First-principles data

Task: estimate the HSE06 result for potassium selenide (K2Se) (Pnma).
Answer: theoretical smallest direct gap 2.885 eV

Task: estimate the r2SCAN result for MgTiSe3 (R-3) (remark: without LO-TO splitting).
Answer: highest zone-center phonon 302 cm-1

Task: estimate the rVV10 result for HfZr2S2Se4 (P3m1).
Answer: volume 24.9 Å³/atom

Task: estimate the BLYP result for B2 YCd.
Answer: density of states within about 0.2 eV of the Fermi level 1.200 states/eV per atom, mean Fermi velocity 2.975 10⁵ m/s, Drude plasma energy (mean over directions) 3.856 eV and resistivity times mean free path, ρλ (mean over directions) 12.37 10⁻¹⁶ Ω m²

Task: estimate the r²SCAN+rVV10 result for MgIr2In (Fm-3m).
Answer: formation energy -0.31 eV/atom

Q: What does PET-MAD-S 1.6 (machine-learned potential) give for Pb3SnS2Se2 (Cmmm)?
A: The shear modulus (Hill average) is 25.35 GPa, the Young's modulus (Hill average) is 65.35 GPa, the Poisson's ratio (Hill average) is 0.289, the longitudinal speed of sound in a polycrystal is 3.441 km/s, the transverse speed of sound in a polycrystal is 1.874 km/s and the elastic Debye temperature is 205.7 K.

Task: estimate the PBEsol result for SrMgSeTe (R3m) (remark: without LO-TO splitting).
Answer: highest zone-center phonon 235 cm-1

Q: What does TASK give for ordered LiSr0.5Ca0.5Sb (P-3m1)?
A: The electron effective mass is 0.43 m_e.

Q: What does PET-OMat-S (machine-learned potential) give for IrCu2Al4 (Cmmm)?
A: The formation energy is -0.48 eV/atom.

Task: estimate the revM11 result for rutile germanium dioxide (+2.4% uniaxial strain along [110]).
Answer: theoretical band gap 9.51 eV
Experiment gives unstrained GeO2 (rutile, P42/mnm) a band gap of 4.68 eV.

Task: estimate the r2SCAN result for Cs2LiInCl6 (P-3m1).
Answer: theoretical band gap 4.24 eV

Q: What does r²SCAN0 give for LuBrI2 (P21/m)?
A: The theoretical band gap is 4.43 eV.

Task: estimate the PBEsol result for VGeP (P4/nmm).
Answer: density of states within about 0.2 eV of the Fermi level 0.298 states/eV per atom, shear modulus (Hill average) 114.9 GPa, Young's modulus (Hill average) 278.4 GPa, elastic constant C11 316.0 GPa, elastic constant C12 98.43 GPa and elastic constant C13 56.23 GPa

Task: estimate the PBEsol result for manganese orthovanadate (Mn3V2O8) (P-1).
Answer: bulk modulus 63 GPa
In the lab, Mn3V2O8 (Cmce) shows a bulk modulus of 116 GPa (high-pressure XRD to 12 GPa).

Task: estimate the PBEsol result for In4GaAlNP5 (Cm).
Answer: formation energy -0.16 eV/atom

Task: estimate the r2SCAN result for MgHfIrIn (F-43m) (remark: without LO-TO splitting).
Answer: highest zone-center phonon 266 cm-1

Q: What does PBEsol give for HfZr5C3N3 (P3m1)?
A: The bulk modulus is 243 GPa.

Task: estimate the LDA result for zirconium ditelluride (ZrTe2) (R-3m) (remark: without LO-TO splitting).
Answer: highest zone-center phonon 218 cm-1

Task: estimate the PET-MAD-S 1.6+D3(BJ) (machine-learned potential) result for NaTaN2 (I-42d).
Answer: bulk modulus 65 GPa

Q: What does PBEsol give for cubic indium nitride?
A: The volume is 15.4 Å³/atom.
Experiment gives InN (P63mc) a volume of 15.39 Å³/atom (diffraction).

Q: What does PBEsol+DMFT give for Ni3SnN (Pm-3m) (+3% biaxial strain in the (111) plane, other dimensions held)?
A: The largest lasting moment of a d shell in the paramagnet is 0.085 μB, the largest instantaneous moment of a d shell is 1.026 μB and the mass enhancement of the quasiparticles is 1.371.

Q: What does SOGGA give for CaRu2BGe2 (P4/mmm)?
A: The formation energy is -0.47 eV/atom.

Task: estimate the PBEsol result for Pt2SSeTe2 (R3m) (remark: doubtful: it includes the strain energy of another functional's geometry).
Answer: formation energy 0.04 eV/atom

Q: What does r2SCAN give for Fr2LuAgBr6 (Fm-3m)?
A: The lowest optical phonon at the zone centre (negative if imaginary) is 26.02 cm⁻¹, the mean electronic relative permittivity is 3.435, the long-wavelength refractive index (mean over directions) is 1.853 and the birefringence (extraordinary less ordinary index) is 0.000.

Q: What does PBEsol give for ordered Ge0.25Si0.75 (Cmcm)?
A: The volume is 20.6 Å³/atom.

Q: What does rSCAN give for ScAlGa (Cmcm) (on the lattice of ScAlSi)?
A: The density of states within about 0.2 eV of the Fermi level is 0.470 states/eV per atom.

Task: estimate the PBEsol result for ordered Sr2.5Ca0.5Ga2As4 (C2).
Answer: bulk modulus 48 GPa

Task: estimate the r2SCAN result for Zn3TeS2 (I212121) (+3% biaxial strain in the (001) plane, other dimensions held) (remark: without LO-TO splitting).
Answer: highest zone-center phonon 293 cm-1

Q: What does PBEsol give for BeCdSe2 (Pmn21) (remark: doubtful)?
A: The hole mass (harmonic mean over directions) is 0.712 m_e.

Task: estimate the HSEsol+SOC result for MoWO3 (R3c).
Answer: volume 10.2 Å³/atom

Q: What does r2SCAN give for Li4NiZn3 (P4/mmm)?
A: The density of states within about 0.2 eV of the Fermi level is 0.377 states/eV per atom.

Q: What does PET-MAD-S 1.6+D3(BJ) (machine-learned potential) give for cesium pentafluoroaluminate (Cs2AlF5) (P4/mmm)?
A: The elastic constant C44 is 20.76 GPa, the Poisson's ratio (Hill average) is 0.266, the longitudinal speed of sound in a polycrystal is 3.790 km/s, the transverse speed of sound in a polycrystal is 2.140 km/s and the elastic Debye temperature is 259.5 K.